First-principles data

Formula	Symmetry	System	Method	Remark	Result	experimental value
Cu2SiS2Te	Imm2	at 4 GPa	HSE06	-	calculated minimum direct band gap 1.963 eV	-
Mg2CoZn3	R-3m	-	HISS	-	calculated E_g 0.0 eV	-
potassium thallium vanadium selenide K2TlVSe4	I-42m, No. 121	uniaxial [001] strain of -1%	HSE06	without LO-TO splitting	highest phonon wavenumber at q = 0 (without LO–TO splitting) 382 cm-1	-
intermetallic PdLiIn2	Fm-3m, No. 225	-	r2SCAN	-	cell volume per atom 18 Å³ per atom	-
barium lanthanum tantalum sulfide Ba2LaTaS6	R-3, No. 148	-	DSH	-	calculated E_g 2.3 eV	-
Hg5SSeTe3	R3m, No. 160	-	PBEsol	-	min. optical phonon freq. at Γ (imag. as negative) 14.42 cm-1	-
intermetallic Sc4Pd4AgAu3	Imm2, No. 44	-	PBEsol	-	cell volume per atom 17 Å³ per atom	-
Mg5S2Se2Te	R3m, No. 160	-	PET-MAD-S 1.6 (machine-learned potential)	-	cell volume per atom 26 Å³ per atom	-
V	Im-3m, No. 229	initial space group R-3m	HSE06	-	cell volume per atom 13 Å³ per atom	volume = 13.83 Å³/atom (diffraction)
indium gallium aluminum arsenide InGa2AlAs4	P3m1, No. 156	-	GW (G₀W₀@HSE06)	-	calculated minimum direct band gap 1.378 eV	-
cadmium zinc selenide Cd3ZnSe4	Cm, No. 8	-	r2SCAN	-	formation energy per atom -0.8 eV atom⁻¹	-
yttrium scandium indium nitride YSc4InN6	P-3m1, No. 164	-	PBEsol	-	polycrystalline shear modulus in the Voigt-Reuss-Hill approximation 133.6 GPa; Hill-averaged Young's modulus 327.3 GPa; single-crystal elastic constant C11 391.2 GPa; single-crystal elastic constant C12 106.8 GPa; single-crystal elastic constant C13 98.96 GPa	-
titanium iridium silicide TiIrSi2	Pmc2_1, No. 26	-	HSE03	-	mean density of states in a window of roughly ±0.2 eV centred on E_F 0.467 states/eV per atom	-
Ag2CdSiSSe3	Cm	-	HSE12	-	Debye temperature Θ_D from the average sound velocity 209.5 K	-
MgGaAlSeSTe2	P1	+1% biaxial strain in the (010) plane	MACE-MPA-0 (machine-learned potential)	-	cell volume per atom 29 Å³ per atom	-
potassium lithium oxide KLiO	F-43m, No. 216	-	PBEsol	doubtful	hole effective mass m_h* harmonically averaged over directions 4.040 m₀	-
AuAl3As2Se2	P-4m2	-	r2SCAN	-	hole effective mass m_h* harmonically averaged over directions 0.355 m₀	-
famatinite Cu3SbS4	I-42m, No. 121	uniaxial [100] strain of +2%	HSE06	doubtful	calculated E_g 0.8 eV	unstrained Cu3SbS4 (famatinite, I-42m): band gap = 0.74 eV (298 K)
Cs2BaZn2Se3S	Cm, No. 8	-	PBEsol	-	Debye temperature Θ_D from the average sound velocity 167.7 K	-
magnesium beryllium zinc telluride MgBeZn4Te6	P3m1, No. 156	-	r2SCAN	-	formation energy per atom -0.6 eV atom⁻¹	-
InGa2P3	I-4m2	-	PBEsol+D3	-	cell volume per atom 22 Å³ per atom	-
intermetallic Mn4PtNi	Cmmm, No. 65	-	r2SCAN	doubtful: it relaxed to a cell whose proportions differ from the given one's by over 8%	min. optical phonon freq. at Γ (imag. as negative) 126.1 cm-1	-
intermetallic WRu4Al3	I4/mmm, No. 139	uniaxial [100] strain of -1.5%	MS-PBEl	-	mean density of states in a window of roughly ±0.2 eV centred on E_F 0.301 states/eV per atom	-
GaBP2	P-4m2, No. 115	P = 8 GPa	r2SCAN	-	cell volume per atom 15 Å³ per atom	-
Na2TlSbSe4	I-42m, No. 121	at the lattice parameters of Na2TlPSe4	PBEsol	-	calculated minimum direct band gap 1.500 eV	-
Cs2PbSe2O8	R-3m	-	mBJ	-	hole effective mass m_h* harmonically averaged over directions 3.056 m₀	-
VCrIr3Ni3	P-6m2	-	mBEEF	-	formation energy per atom -0.3 eV atom⁻¹	-
ZrW2Si6	C222	-	PBEsol	-	formation energy per atom -0.5 eV atom⁻¹	-
tetragonal GeO2	-	uniaxial [001] strain of -0.8%	rigid-ion Morse (force field)	-	strain-induced change in total energy 0.905 meV atom⁻¹; σ_uniaxial (tensile > 0) -3.861 GPa	-
magnesium gold oxide MgAu2O4	I4_1/a, No. 88	-	WC	doubtful: it includes the strain energy of another functional's geometry	formation energy per atom -0.8 eV atom⁻¹	-
Ir4GeSi	P4mm, No. 99	-	LDA	-	formation energy per atom -0.1 eV atom⁻¹	-
perovskite BiInO3	Pna2_1, No. 33	-1.2% equibiaxial strain in (001)	r2SCAN	without LO-TO splitting	highest phonon wavenumber at q = 0 (without LO–TO splitting) 610 cm-1	-